DFT results

We ran r2SCAN on InMnGaCl6 (indium manganese gallium chloride) (space group P312) (ferromagnetically ordered) and found that its magnetic moment is 0.6 μB per atom. When NiCo5Ge3 (nickel cobalt germanide) (space group P6_3/mcm) is calculated with PBEsol, the magnetic moment is 0.2 μB per atom. When D019 Fe3Ga (space group P63/mmc) (-3% biaxial strain in the (0001) plane) is calculated with r2SCAN, the spin polarisation near the Fermi level is -40.73 % and the largest spin moment on one atom is 2.472 μB. In the lab, unstrained Fe3Ga (Fm-3m) shows an ordered moment of 1.7 μB (for Fe). When Ge4SiC (space group P3m1) (pressure: 15 GPa) is calculated with rSCAN, the density of states within about 0.2 eV of the Fermi level is 0.149 states/eV per atom. We ran r2SCAN on KNiCl3 (potassium nickel chloride) (space group Pm-3m) (remark: not the ground state; doubtful) and found that its Poisson's ratio (Hill average) is 0.268, its longitudinal speed of sound in a polycrystal is 5.224 km/s, its transverse speed of sound in a polycrystal is 2.943 km/s and its elastic Debye temperature is 353.1 K. When SiN2O7 (space group P63/m) is calculated with MACE-MPA-0 (machine-learned potential), the formation energy is -0.4 eV per atom. We ran HSE06 on Rb2MnBr4 (rubidium manganese bromide) (space group Fmmm) and found that its magnetic moment is 0.0 μB per atom. We ran MS2 on TiMo2Si3Ge3 (space group C2) and found that its density of states within about 0.2 eV of the Fermi level is 0.364 states/eV per atom. We ran r2SCAN on In4GaN5 (indium gallium nitride) (space group I-4) and found that its volume is 15 Å³ per atom. When La3Fe2O3P2 (space group I4/mmm) (+4.5% [100]/[001] shear strain) is calculated with TM, the density of states within about 0.2 eV of the Fermi level is 0.370 states/eV per atom. When CoCuInSb (cobalt copper indium antimonide) (space group P2/m) (uniaxially strained by +0.8% along [010]) is calculated with WC, the density of states within about 0.2 eV of the Fermi level is 0.537 states/eV per atom. When RbAlAsH (space group P6_3mc) is calculated with HLE17, the hole mass (harmonic mean over directions) is 0.387 m_e. We ran PET-OMAD-S (machine-learned potential) on TaW3 intermetallic (space group Immm) and found that its volume is 16 Å³ per atom. We ran r2SCAN on CaCoNiSi2 (calcium cobalt nickel silicide) (space group Imma) and found that its formation energy is -0.6 eV per atom. When AgZnIn2 intermetallic (space group R-3m) (under biaxial strain of +1.2% in the (0001) plane) is calculated with PBEsol (remark: doubtful), the mean Fermi velocity is 9.584 10⁵ m/s. When TiS2 (space group C2/m) is calculated with HSE06, the computed smallest direct gap is 1.339 eV. We ran PBEsol on RbZn4As3 (rubidium zinc arsenide) (space group P4/mmm) (under biaxial strain of +1% in the (001) plane, other dimensions fixed) and found that its computed band gap is 0.0 eV. Experiment gives unstrained RbZn4As3 (P4/mmm) a band gap of 0.58 eV (polycrystal, Arrhenius fit of intrinsic resistivity above 595 K). We ran MS2 on Heusler TiRu2Al (space group Fm-3m) and found that its density of states within about 0.2 eV of the Fermi level is 0.882 states/eV per atom and its mean Fermi velocity is 3.319 10⁵ m/s. When TaNb2MoC4 (tantalum niobium molybdenum carbide) (space group Cm) (+5.4% [100]/[010] shear strain) is calculated with PBEsol, the density of states within about 0.2 eV of the Fermi level is 0.308 states/eV per atom, the energy relative to the unstrained cell is 26.62 meV/atom and the shear stress is 14.44 GPa. We ran LDA+SOC on ReNi4 (space group I4/m) and found that its density of states within about 0.2 eV of the Fermi level is 0.712 states/eV per atom. When Rb2CuVCl6 (space group P-3m1) is calculated with r2SCAN, the density is 3.292 g/cm³, the mean distance to the nearest neighbour is 2.640 Å, the lattice constant a is 7.046 Å, the lattice constant c is 5.843 Å and the mean distance from the V site to its 6 nearest neighbours is 2.407 Å. When LaCr2SiGeC (space group P4mm) is calculated with HSE06, the formation energy is -0.3 eV per atom. When Ni3AuO (nickel gold oxide) (space group Pm-3m) is calculated with r2SCAN, the density of states within about 0.2 eV of the Fermi level is 1.088 states/eV per atom, the shear modulus (Hill average) is 52.95 GPa, the Young's modulus (Hill average) is 146.1 GPa, the elastic constant C11 is 299.3 GPa, the elastic constant C12 is 152.7 GPa and the elastic constant C44 is 42.50 GPa. When Sc4N2Te3 (space group Pnma) (uniaxially strained by -1.5% along [100]) is calculated with PBEsol, the computed band gap is 0.9 eV. When PbSbSe2I (space group C2/m) (pressure: 4.5 GPa) is calculated with PBEsol, the hole mass (harmonic mean over directions) is 0.401 m_e. When KVN2 (potassium vanadium nitride) (space group Fd-3m) (lattice parameters set to RbVN2 values) is calculated with SCAN+rVV10, the computed smallest direct gap is 0.783 eV. When Ti3W3Al2C4 (titanium tungsten aluminum carbide) (space group P3m1) (uniaxially strained by -1.6% along [0001]) is calculated with r2SCAN, the lattice constant a is 3.019 Å, the lattice constant c is 18.41 Å, the density is 9.108 g/cm³, the mean distance to the nearest neighbour is 2.220 Å, the shortest distance from W to its first shell of neighbours is 2.104 Å and the longest distance from W to its first shell of neighbours is 2.124 Å. When Fe4IrCoSi2 (iron iridium cobalt silicide) (space group P-4m2) is calculated with PBEsol (remark: without LO-TO splitting), the highest zone-center phonon is 360 cm⁻¹. When LiH3O2 (space group C2/m) (under biaxial strain of -1.5% in the (001) plane) is calculated with LDA, the volume is 7 Å³ per atom. As measured, unstrained LiH3O2 (C2/m) has a volume of 7.59 Å³/atom (diffraction). We ran PBEsol on Sr2CaMgCl8 (strontium calcium magnesium chloride) (space group Cmmm) and found that its computed band gap is 4.7 eV. When IrSe2 (iridium selenide) (space group Pa-3) is calculated with LDA+SOC, the computed band gap is 0.0 eV. Experiment gives IrSe2 (Pnma) an optical gap of 1.0 eV (298 K, approximate). When Pb2CdZnSe4 (lead cadmium zinc selenide) (space group Pm) is calculated with r2SCAN, the electron effective mass is 0.50 electron masses.